## alamosite (lead metasilicate)
HSE06+D3 results
a-axis length: 11.135 angstrom
b-axis lattice constant: 6.986 angstrom
c lattice constant: 12.880 angstrom
unit cell parameter beta: 119.63 °
experiment: a = 11.195, b = 7.037 Å (single crystal, single-crystal X-ray diffraction, on the paper's own axes)

## pyrite-type osmium ditelluride
HSE06 results
calculated minimum direct band gap: 0.69 eV

## Mo [Im-3m]
MS2 results
compression modulus: 279 GPa
experiment: bulk modulus 261 GPa (fiber)

## LaAu2Ge2 [I4/mmm, No. 139]
revPBE+D3 results
enthalpy of formation: -0.6 eV/atom

## CuAs2O4 [P42/mbc]
PBE0 results
a-axis length: 8.856 angstrom
c lattice constant: 5.561 angstrom
experiment: a = 8.57 Å (trippkeite, X-ray powder diffraction)

## antifluorite potassium sulfide, on the r2SCAN+rVV10 structure
AFQMC results
cohesive energy: 2.84 eV/atom
experiment: cohesive energy 199.9 kcal/mol (experimental atomization energy per formula unit)

## pyrite-type ruthenium disulfide
revPBE results
a-axis length: 5.673 angstrom
experiment: a = 5.607 Å (pyrite)

## LaCuOSe (lanthanum copper oxyselenide) [P4/nmm, No. 129]
LAK results
a-axis length: 4.102 angstrom
c lattice constant: 9.047 angstrom
experiment: a = 4.067, c = 8.797 Å (diffraction)